Computed values

Ca3CdF8 [Pm-3m] / DFT (PBE) / lattice constant a: 5.511 Å / density: 3.815 g/cm³ / mean distance to the nearest neighbour: 2.386 Å
TiSnS4 [P-3m1], at 3 GPa / PBE+D3(BJ) / lattice constant a: 3.491 Å / lattice constant c: 10.84 Å / density: 4.279 g/cm³ / mean distance to the nearest neighbour: 2.480 Å / shortest distance from Sn to its first shell of neighbours: 2.526 Å / longest distance from Sn to its first shell of neighbours: 2.526 Å
MnGa2PbO6 [R-3], at 3 GPa / r2SCAN meta-GGA / lattice constant a: 5.388 Å / lattice constant c: 13.88 Å / density: 7.104 g/cm³ / mean distance to the nearest neighbour: 1.959 Å / mean distance from the Mn site to its 6 nearest neighbours: 1.901 Å
BaSrF4 [P4/nmm] / DFT (PBEsol) / lattice constant a: 4.196 Å / lattice constant c: 11.97 Å / density: 4.741 g/cm³ / mean distance to the nearest neighbour: 2.562 Å / shortest distance from Sr to its first shell of neighbours: 2.527 Å / longest distance from Sr to its first shell of neighbours: 2.532 Å
WGe2 [I4/mmm] / DFT (PBEsol) / lattice constant a: 3.306 Å / lattice constant c: 8.195 Å / density: 12.20 g/cm³ / mean distance to the nearest neighbour: 2.677 Å / shortest distance from W to its first shell of neighbours: 2.692 Å / longest distance from W to its first shell of neighbours: 2.763 Å [measured: a = 3.32, c = 8.192 Å (β, MoSi2 type, synthesised at high pressure), density = 12.1 g/cm³ (MoSi2 type, X-ray density, Ge-rich limit of homogeneity range, X-ray powder diffraction)]
In4TeSeS2 [P3m1], +3% biaxial strain in the (0001) plane / PBE+D3(BJ) / lattice constant a: 4.154 Å / lattice constant c: 32.34 Å / density: 5.015 g/cm³ / mean distance to the nearest neighbour: 2.675 Å / shortest distance from In to its first shell of neighbours: 2.595 Å / longest distance from In to its first shell of neighbours: 2.822 Å
Sn4Ge3 [C2/m], biaxial ε_∥ = +2.4%, (010) plane / DFT (PBE) / lattice constant a: 13.78 Å / lattice constant b: 4.188 Å / lattice constant c: 6.898 Å / density: 6.429 g/cm³ / mean distance to the nearest neighbour: 2.931 Å / shortest distance from Sn to its first shell of neighbours: 2.962 Å
Sc2BiAlO6 [R3], uniaxial strain ∥ [0001]: +2% / DFT (PBEsol) / lattice constant a: 5.310 Å / lattice constant c: 14.60 Å / density: 5.892 g/cm³ / mean distance to the nearest neighbour: 2.002 Å / shortest distance from Al to its first shell of neighbours: 1.935 Å / longest distance from Al to its first shell of neighbours: 1.981 Å
Fe2HgP2O8 [Fddd] / PBE+U / lattice constant a: 7.060 Å / lattice constant b: 11.63 Å / lattice constant c: 16.34 Å
CuSbF4 [Cmmm], at p = 4 GPa / DFT (PBEsol) / lattice constant a: 6.813 Å / density: 5.184 g/cm³ / mean distance to the nearest neighbour: 2.070 Å / change in volume: -5.335 %
TiO2-II [Pbcn], -0.5% biaxial strain in the (010) plane / DFT (PBEsol) / lattice constant a: 4.518 Å / lattice constant b: 5.527 Å / lattice constant c: 4.861 Å / density: 4.370 g/cm³ / mean distance to the nearest neighbour: 1.868 Å / shortest distance from Ti to its first shell of neighbours: 1.868 Å [measured: TiO2 (Pbcn): a = 4.531, b = 5.501, c = 4.906 Å (powder, on the paper's own axes); unstrained TiO2 (srilankite, Pbcn): density = 4.39 g/cm³]
ordered Sr0.5Ca0.5TiO3 [I-42m] / DFT (PBEsol) / lattice constant a: 5.405 Å / lattice constant c: 7.805 Å / density: 4.652 g/cm³ / mean distance to the nearest neighbour: 2.057 Å / shortest distance from Ca to its first shell of neighbours: 2.427 Å / longest distance from Ca to its first shell of neighbours: 2.703 Å
HFeSe2 [Pnnm] / DFT (PBE) / lattice constant a: 5.280 Å / lattice constant b: 5.907 Å / lattice constant c: 3.670 Å / density: 6.234 g/cm³ / mean distance to the nearest neighbour: 1.887 Å / shortest distance from Fe to its first shell of neighbours: 2.406 Å
TiSiO4 [P2], +3.6% biaxial strain in the (001) plane / DFT (PBE) / lattice constant a: 6.140 Å / lattice constant b: 5.605 Å / lattice constant c: 9.082 Å / density: 2.231 g/cm³ / mean distance to the nearest neighbour: 1.690 Å / shortest distance from Ti to its first shell of neighbours: 1.815 Å
matlockite (PbFCl) / r2SCAN meta-GGA / lattice constant a: 4.107 Å / lattice constant c: 7.251 Å / density: 7.106 g/cm³ / mean distance to the nearest neighbour: 2.719 Å [measured: a = 4.1, c = 7.22 Å (matlockite, single crystal, X-ray rotation and Laue), density = 7.12 g/cm³ (matlockite, specific gravity)]
TaO2F [P4_2/mmc], at p = 1.5 GPa / DFT (PBE) / lattice constant a: 3.968 Å / lattice constant c: 7.751 Å / density: 6.313 g/cm³ / mean distance to the nearest neighbour: 1.961 Å / shortest distance from Ta to its first shell of neighbours: 1.938 Å / longest distance from Ta to its first shell of neighbours: 1.984 Å
Sn5Cu3O8 [P4mm] / rev-vdW-DF2 / lattice constant a: 3.834 Å / lattice constant c: 17.98 Å / density: 5.730 g/cm³ / mean distance to the nearest neighbour: 2.118 Å / shortest distance from O to its first shell of neighbours: 1.950 Å / longest distance from O to its first shell of neighbours: 2.262 Å
ordered InAl0.5Ga0.5O3 [R3] / DFT (PBE) / lattice constant a: 5.290 Å / lattice constant c: 13.94 Å / density: 6.226 g/cm³ / mean distance to the nearest neighbour: 1.996 Å
CaMnSe3 [I4/m] / DFT (PBE) (remark: not the ground state) / lattice constant a: 6.316 Å / lattice constant c: 11.23 Å / density: 4.920 g/cm³
ordered Mg0.5Zn0.5Cl2 [P-4m2] / r²SCAN+D3(BJ) / lattice constant a: 3.758 Å / lattice constant c: 10.42 Å / density: 2.611 g/cm³ / mean distance to the nearest neighbour: 2.307 Å / shortest distance from Zn to its first shell of neighbours: 2.284 Å / longest distance from Zn to its first shell of neighbours: 2.284 Å
TlBiMo2O6 [Pmm2], +1.5% biaxial strain in the (100) plane / r²SCAN+rVV10 / lattice constant a: 4.089 Å / lattice constant b: 8.171 Å / lattice constant c: 3.967 Å / density: 8.785 g/cm³ / mean distance to the nearest neighbour: 2.110 Å / shortest distance from O to its first shell of neighbours: 1.932 Å
Pb3HfTi2O9 [P4/mmm] / DFT (PBEsol) / lattice constant a: 4.003 Å / lattice constant c: 11.89 Å / density: 9.064 g/cm³ / mean distance to the nearest neighbour: 2.127 Å
B20 MnSi [P2_13], uniaxial strain ∥ [111]: +0.8% / DFT (PBEsol) / lattice constant a: 4.479 Å / density: 6.139 g/cm³ / mean distance to the nearest neighbour: 2.263 Å / shortest distance from Si to its first shell of neighbours: 2.259 Å / longest distance from Si to its first shell of neighbours: 2.784 Å / mean transverse strain: -0.168 % [measured: unstrained MnSi (cubic B20, P213): a = 4.558 Å (X-ray diffraction); unstrained MnSi (cubic, P213): density = 5.9 g/cm³]
CaCoSi2O6 [C2/c], uniaxial strain ∥ [010]: -1% / DFT (PBEsol) / lattice constant a: 9.906 Å / lattice constant b: 8.751 Å / lattice constant c: 5.197 Å / density: 3.842 g/cm³ / mean distance to the nearest neighbour: 1.737 Å / shortest distance from Ca to its first shell of neighbours: 2.318 Å [measured: CaCoSi2O6 (C2/c): a = 9.806, b = 8.952, c = 5.245 Å (powder X-ray diffraction, on the paper's own axes)]